DFT results

| Compound | Symmetry | experimental value | Theory | Mean atomic volume [Å3/atom] |
|---|---|---|---|---|
| Rb3K2CuAs2 | R-3m, #166 | - | optB88-vdW | 32.7 |
| Pd3Cu | P63/mmc, #194 | - | BEEF-vdW | 15.0 |
| Co2Pt3Ni | P-3m1, #164 | - | PET-OMat-S (machine-learned potential) | 13.5 |
| Cd3Zn2Se3Te2 | Cm, #8 | - | Stillinger-Weber (force field) | 27.9 |
| VNbO4 | C2/m, #12 | - | r2SCAN meta-GGA | 12.7 |
| willemite-type zinc orthogermanate | - | volume 13.41 Å³/atom (diffraction) | DFT (PBEsol) | 13.3 |
| Nb8Fe | Fmmm, #69 | - | r2SCAN+rVV10 | 17.0 |
| MgNi6As2P2 | Amm2 | - | r2SCAN meta-GGA | 12.5 |